Computed values

When perovskite potassium copper trifluoride (#140) is calculated with RPBE (remark: without LO-TO splitting), the highest phonon wavenumber at q = 0 (without LO–TO splitting) is 463 cm^-1.
When zincblende boron monoarsenide is calculated with RPBE (remark: without LO-TO splitting), the highest phonon wavenumber at q = 0 (without LO–TO splitting) is 670 cm^-1. As measured, it has a highest zone-centre phonon of 698 cm⁻¹ (zinc blende, single crystal, 294 K, Raman spectroscopy).
When normal spinel magnesium aluminum oxide is calculated with SCAN (remark: without LO-TO splitting), the highest phonon wavenumber at q = 0 (without LO–TO splitting) is 780 cm^-1. Measurements on it find a highest zone-centre phonon of 768 cm⁻¹ (cubic spinel, single crystal, confocal Raman).
When CsCl-type thallous iodide is calculated with optB86b-vdW (remark: without LO-TO splitting), the highest phonon wavenumber at q = 0 (without LO–TO splitting) is 35 cm^-1. In experiments on TlI (Pm-3m), the zone-centre TO phonon is 52 cm⁻¹ (CsCl type).
When double perovskite barium magnesium tungstate is calculated with PBEsol (remark: without LO-TO splitting), the highest phonon wavenumber at q = 0 (without LO–TO splitting) is 806 cm^-1. As measured, it has a highest zone-centre phonon of 812 cm⁻¹ (powder, Raman).
We ran vdW-DF3-opt2 on trigonal dilithium hexafluorozirconate (remark: without LO-TO splitting) and found that its highest phonon wavenumber at q = 0 (without LO–TO splitting) is 569 cm^-1.
When zincblende gallium(III) nitride is calculated with MS2 (remark: without LO-TO splitting), the highest phonon wavenumber at q = 0 (without LO–TO splitting) is 550 cm^-1. In experiments on GaN (F-43m), the highest zone-centre phonon is 552 cm⁻¹.
When TbMnO3 (Pnma) is calculated with vdW-DF-cx (remark: without LO-TO splitting), the highest phonon wavenumber at q = 0 (without LO–TO splitting) is 633 cm^-1. When it is measured, the highest zone-centre phonon is 612.2 cm⁻¹ (powder, polarized micro-Raman at room temperature).
We ran vdW-DF-cx on perovskite NGO (remark: without LO-TO splitting) and found that its highest phonon wavenumber at q = 0 (without LO–TO splitting) is 670 cm^-1.
When CaWO4 (I41/a) is calculated with LAK (remark: without LO-TO splitting), the highest phonon wavenumber at q = 0 (without LO–TO splitting) is 927 cm^-1. Measurements on it find a highest zone-centre phonon of 912 cm⁻¹ (scheelite, quoted from earlier observation).
When fluorite cadmium(II) fluoride (#225) is calculated with r²SCAN-L (remark: without LO-TO splitting), the highest phonon wavenumber at q = 0 (without LO–TO splitting) is 302 cm^-1. As measured, it has a highest zone-centre phonon of 315 cm⁻¹ (300 K, Raman scattering).
When c-elemental silicon is calculated with RPBE (remark: without LO-TO splitting), the highest phonon wavenumber at q = 0 (without LO–TO splitting) is 499 cm^-1. In experiments on it, the highest zone-centre phonon is 520.2 cm⁻¹ (diamond, single crystal, 298 K, Raman scattering).
We ran HSEsol on cubic BZO (#221) (remark: without LO-TO splitting) and found that its highest phonon wavenumber at q = 0 (without LO–TO splitting) is 519 cm^-1. In the lab, BaZrO3 (Pm-3m) shows a highest zone-centre phonon of 516 cm⁻¹ (cubic perovskite, single crystal, infrared reflectivity with Kramers-Kronig analysis).
When rock-salt CrN (Fm-3m) is calculated with r²SCAN-L (remark: without LO-TO splitting), the highest phonon wavenumber at q = 0 (without LO–TO splitting) is 365 cm^-1. Experimentally, CrN (Fm-3m) has a highest zone-centre phonon of 403 cm⁻¹ (film, 300 K, far-infrared ellipsometry).
We ran PET-OMAD, harmonic, on a structure that the potential relaxed and DFT didn't on cubic mercuric telluride (#216) (remark: without LO-TO splitting) and found that its highest phonon wavenumber at q = 0 (without LO–TO splitting) is 109 cm^-1. In the lab, HgTe (zinc blende, F-43m) shows a highest zone-centre phonon of 116 cm⁻¹ (film, 1.5 K, resonant Raman scattering).
We ran vdW-DF2 on Cu2CoSnS4 (I-42m) (remark: without LO-TO splitting) and found that its highest phonon wavenumber at q = 0 (without LO–TO splitting) is 280 cm^-1.
When orthorhombic PdSe2 (Pbca) is calculated with LDA (remark: without LO-TO splitting), the highest phonon wavenumber at q = 0 (without LO–TO splitting) is 195 cm^-1. Experiment gives PdSe2 (Pbca) a highest zone-centre phonon of 271.5 cm⁻¹ (orthorhombic puckered pentagonal layered, 300 K, Raman).
When tetragonal potassium hydrogen fluoride is calculated with r²SCAN+D4 (remark: without LO-TO splitting), the highest phonon wavenumber at q = 0 (without LO–TO splitting) is 1370 cm^-1. Experimentally, KHF2 (I4/mcm) has a highest zone-centre phonon of 1450 cm⁻¹ (infrared absorption between 90 and 293 K).
We ran MS2 on fluorite-type strontium dichloride (remark: without LO-TO splitting) and found that its highest phonon wavenumber at q = 0 (without LO–TO splitting) is 183 cm^-1.
When epsilon-iron monosilicide is calculated with PET-OMat, harmonic, on a structure that the potential relaxed and DFT didn't (remark: without LO-TO splitting), the highest phonon wavenumber at q = 0 (without LO–TO splitting) is 467 cm^-1. In experiments on FeSi (P213), the highest zone-centre phonon is 436 cm⁻¹ (cubic B20, Raman scattering).
We ran vdW-DF-cx on rhombohedral chromic oxide (#167) (remark: without LO-TO splitting) and found that its highest phonon wavenumber at q = 0 (without LO–TO splitting) is 639 cm^-1.
When monoclinic zirconium trisulphide (#11) is calculated with HSE06+D3 (remark: without LO-TO splitting), the highest phonon wavenumber at q = 0 (without LO–TO splitting) is 557 cm^-1. Experiment gives ZrS3 (P21/m) a highest zone-centre phonon of 530 cm⁻¹ (ZrSe3 type, Ag mode, S-S pair stretch, Raman).
We ran vdW-DF3-opt2 on rocksalt lithium fluoride (remark: without LO-TO splitting) and found that its highest phonon wavenumber at q = 0 (without LO–TO splitting) is 305 cm^-1. Experimentally, it has a highest zone-centre phonon of 305.2 cm⁻¹.
When cubic CABB (#225) is calculated with vdW-DF3-opt2 (remark: without LO-TO splitting), the highest phonon wavenumber at q = 0 (without LO–TO splitting) is 176 cm^-1. In the lab, Cs2AgBiBr6 (Fm-3m) shows a highest zone-centre phonon of 177.3 cm⁻¹ (single crystal, multi-wavelength Raman spectroscopy).
When 1T-zirconium(IV) selenide (#164) is calculated with PBEsol, harmonic, on the crystal relaxed again in that (remark: without LO-TO splitting), the highest phonon wavenumber at q = 0 (without LO–TO splitting) is 247 cm^-1.
When lanthanum hafnium oxide pyrochlore is calculated with vdW-DF-cx (remark: without LO-TO splitting), the highest phonon wavenumber at q = 0 (without LO–TO splitting) is 756 cm^-1. In experiments on La2Hf2O7 (Fd-3m), the highest zone-centre phonon is 755 cm⁻¹ (pyrochlore, powder, highest Raman-active mode, F2g, Raman spectroscopy).
When tetragonal strontium iron arsenide (#139) is calculated with r²SCAN+D3 (remark: without LO-TO splitting), the highest phonon wavenumber at q = 0 (without LO–TO splitting) is 264 cm^-1. As measured, it has a highest zone-centre phonon of 264 cm⁻¹ (tetragonal ThCr2Si2 type, 300 K, polarized Raman scattering).
When rocksalt indium(II) telluride is calculated with MS2 (remark: without LO-TO splitting), the highest phonon wavenumber at q = 0 (without LO–TO splitting) is 92 cm^-1.
When AlB2-type MgB2 (P6/mmm) is calculated with optB86b-vdW (remark: without LO-TO splitting), the highest phonon wavenumber at q = 0 (without LO–TO splitting) is 682 cm^-1.
When zincblende cuprous iodide is calculated with optB86b-vdW (remark: without LO-TO splitting), the highest phonon wavenumber at q = 0 (without LO–TO splitting) is 132 cm^-1. Measurements on it find a highest zone-centre phonon of 126 cm⁻¹ (300 K, inelastic neutron scattering).
We ran vdW-DF2 on B1 strontium monoselenide (remark: without LO-TO splitting) and found that its highest phonon wavenumber at q = 0 (without LO–TO splitting) is 124 cm^-1. As measured, it has a zone-centre TO phonon of 141 cm⁻¹.
We ran r²SCANh on ilmenite NiTiO3 (R-3) (remark: without LO-TO splitting) and found that its highest phonon wavenumber at q = 0 (without LO–TO splitting) is 721 cm^-1. As measured, it has a highest zone-centre phonon of 705 cm⁻¹ (powder, Raman spectroscopy).